formula  symmetry  case  theory  volume [Å^3/atom]  lab value
Ga3SiCN3  Pm  -  r2SCAN  11.1  -
Sc2SbTe  R-3m  -  r2SCAN+rVV10  25.2  -
W  Pm-3n  -  r2SCAN  16.1  volume = 16.42 Å³/atom (diffraction)
Cu2In2TeS3  C2  -  r2SCAN  23.2  -
cubic Zn3BeTe4  #215  -  r2SCAN  27.0  -
trigonal Hf36CSe18  #156  non-spin-polarized  r2SCAN  20.8  -
monoclinic Li6Mn15O32  #12  -  r2SCAN+U  10.2  -
monoclinic Sn3Se3S  #11  -  r2SCAN+rVV10  26.2  -
monoclinic Gd2HgO4  #12  -  r2SCAN+rVV10  15.3  -
monoclinic AgIrS2  #11  -  r2SCAN+rVV10  19.4  -
Sr3Mg16  P63/mmc  -  r2SCAN  26.9  -
orthorhombic Mg6GaGe2  #71  -  r2SCAN  21.8  -
tetragonal Na2MgGeTe4  #121  -  r2SCAN  30.1  -
TlPt2Se3  P-3m1  -  r2SCAN+rVV10  23.1  -
triclinic YWN2  #2  -  r2SCANh  11.7  -
Ra2Ca2Bi2S  I4/mmm  -  r2SCAN+rVV10  37.4  -
trigonal HgZnB4C16N16  #164  -  HSE06+D3  15.9  -
cubic Mg15MnS16  #229  -  r2SCANh  17.6  -
Ti6Nb17MoO36  P1  -  r2SCAN+U  13.1  -
triclinic Sn2Ge2O7  #2  -  r2SCAN  13.6  -
monoclinic InSb2S4I  #12  -  HSE06+D3  23.5  -
Mn2GeSe4  Pnma  -  r2SCAN+rVV10  23.0  volume = 23.35 Å³/atom (diffraction)
tetragonal Hg4Te2SeS  #82  -  r2SCAN+rVV10  30.8  -
ilmenite-type manganese metagermanate  -  -  HSE06  10.4  MnGeO3 (Pbca): volume = 12.20 Å³/atom (diffraction)
BiInTe  Pnma  -  r2SCAN  36.2  -
KMgAs  P4/nmm  -  r2SCAN  26.8  -
MgHg7Zn8S16  P1  -  r2SCANh  22.3  -
trigonal Mn2HfSe6  #164  -  r2SCAN+rVV10  22.4  -
tetragonal TaNi5Cu2  #139  -  r2SCAN  11.5  -
fcc Y  Fm-3m  no spin  r2SCAN  33.2  Y (P63/mmc): volume = 33.79 Å³/atom (diffraction)
rhombohedral Sr7MgMn4Fe4O24  #160  -  r2SCAN  11.0  -
tetragonal Li2BaSiS4  #121  -  r2SCAN  22.0  -